AuPd3 (I4/mmm), -0.75% isotropic strain within the (100) plane by r²SCAN+D3(BJ) -> density of states within about 0.2 eV of the Fermi energy 1.467 states/eV per atom, ⟨vF⟩ 2.507 10⁵ m/s, strain energy 0.490 meV/atom, mean in-plane stress σ∥ (positive = tensile) -0.692 GPa
HfS (P6_3/mmc) by PBEsol -> ΔHf -1.6 eV/atom
Al4NAs2Bi (I-4) by MS-PBEl -> density of states within about 0.2 eV of the Fermi energy 0.084 states/eV per atom
Zn2HgMgS4 (R3m) by PBEsol -> harmonic mean of the directional hole effective masses 0.398 m₀, Voigt–Reuss–Hill shear modulus 23.14 GPa, Young's modulus E in the Hill approximation 62.21 GPa, c11 100.8 GPa, c12 48.21 GPa
AuK5O2S (P4/mmm) by HSE03+SOC -> B0 27 GPa
Al3CuNiCo (P3m1), -1.6% isotropic strain within the (11-20) plane by LDA -> density of states within about 0.2 eV of the Fermi energy 0.411 states/eV per atom
V6GeSn (Pm-3) by rVV10 -> calculated energy band gap 0.0 eV
CoPt3Ni4 (P4/mmm) by PBEsol+DMFT -> calculated energy band gap 0.0 eV
HgTl2SiSe4 (I-42m), shear strain of +2.4% between the [110] and [001] directions by HSE06 -> calculated energy band gap 1.5 eV
rock-salt HfN (Fm-3m), +5.4% shear strain between [110] and [001] by PBEsol (remark: without LO-TO splitting) -> maximum zone-center phonon frequency (no LO-TO splitting) 505 1/cm
A15 V3Si (Pm-3n), +1.6% uniaxial strain along [111] by HSE06 -> average volume per atom 13 Å³/atom; vs measured: unstrained V3Si (Pm-3n): volume 13.03 Å³/atom (diffraction)
L10 CoPt (P4/mmm), +2% uniaxial strain along [001] by revTPSS -> calculated energy band gap 0.0 eV; vs measured: unstrained CoPt (phase not stated): band gap 0 eV (metallic, no gap)